Computed values

compound	space group	system	method	remark	calculated smallest direct gap [eV]	measured
Ga2AlPAs2	I-4m2	(100) surface, 7.9 Å film	HSE06@PBE	-	2.272	-
InGaZnO4(11-20) surface	R3m, no. 160	film 8.2 angstroms in thickness	hybrid DFT (HSE06)	-	3.295	bulk InGaZnO4 (R-3m): band gap = 3.27 eV (powder, optical gap)
zinc-blende CdTe(110) surface	-	film 9.4 angstroms in thickness	HSE06@PBE	-	2.038	bulk CdTe (sphalerite, F-43m): band gap = 1.5 eV (at Γ)
wurtzite CuCl	P63mc	(11-20) surface, 7.4 Å film	RPBE	-	1.697	bulk CuCl (F-43m): band gap = 3.4 eV (0 K)
Hf2ZrSe6	C2/m	sheet, 1 layer	HSE06@PBE	-	1.447	-
zinc-blende AlAs	F-43m	(110) surface, 18.1 Å film	DFT (r2SCAN)	-	1.860	bulk AlAs (zincblende, F-43m): smallest direct gap = 3.0 eV
alpha-cristobalite-like CO2(001) surface	-	film 12.7 angstroms in thickness	DFT (r2SCAN)	-	6.480	-
ordered PbTe0.5S0.5(11-20) surface	R-3m, no. 166	film 6.5 angstroms in thickness	hybrid DFT (HSE06)	-	0.586	-
Ca2NH(11-20) surface	P-3m1, no. 164	film 3.5 angstroms in thickness	hybrid DFT (HSE06)	-	0.769	-
CaCd2As2(11-20) surface	P-3m1, no. 164	film 6.6 angstroms in thickness	DFT (PBEsol)	-	0.192	-
ordered Mg0.75Zn0.25O(11-20) surface	R-3m, no. 166	film 7.5 angstroms in thickness	HSEsol	-	2.820	-
zinc-blende GaP	F-43m, no. 216	-	revPBE	-	2.046	smallest direct gap = 2.9 eV (0 K)
PbF2(001) surface	P41212, no. 92	film 12.1 angstroms in thickness	HSE06@PBE	-	5.619	bulk PbF2 (CaF2 type, Fm-3m): band gap = 5.0 eV (approximate)
CdAs	Pbca	-	GLLB-SC	-	0.629	-
KInTe2(101) surface	I4/mcm, no. 140	film 5.7 angstroms in thickness	HSE06@PBE	-	2.640	-
red ZnP2	-	-	HSE06@PBE	-	2.258	smallest direct gap = 2.46 eV (optical spectra)
Pb3SSe2	Immm, no. 71	-	hybrid DFT (HSE06)	-	0.721	-
HfZrO4	Pc	-	HSE06@PBE	-	6.235	-
Te2GeO6(010) surface	P21/c, no. 14	film 10.3 angstroms in thickness	PBE+D3	-	2.450	-
ZnSiN2	R-3m, no. 166	-	DFT (PBE)	-	2.705	-
β-Si3N4(0001) surface	P63/m, no. 176	film 7.3 angstroms in thickness	r2SCAN+D4	-	2.363	bulk Si3N4 (Fd-3m): band gap = 4.85 eV (powder, soft X-ray emission and absorption)
Al2NP	P3m1	(11-20) surface, 5.2 Å film	HSEsol	-	2.440	-
Bi3SbSe3Te3	Cm, no. 8	-	DFT (PBEsol)	doubtful: the gap is so narrow that the bands may be crossed or inverted	0.054	-
TiSiC2	P3m1	(11-20) surface, 9.7 Å film	DFT (PBEsol)	-	0.965	-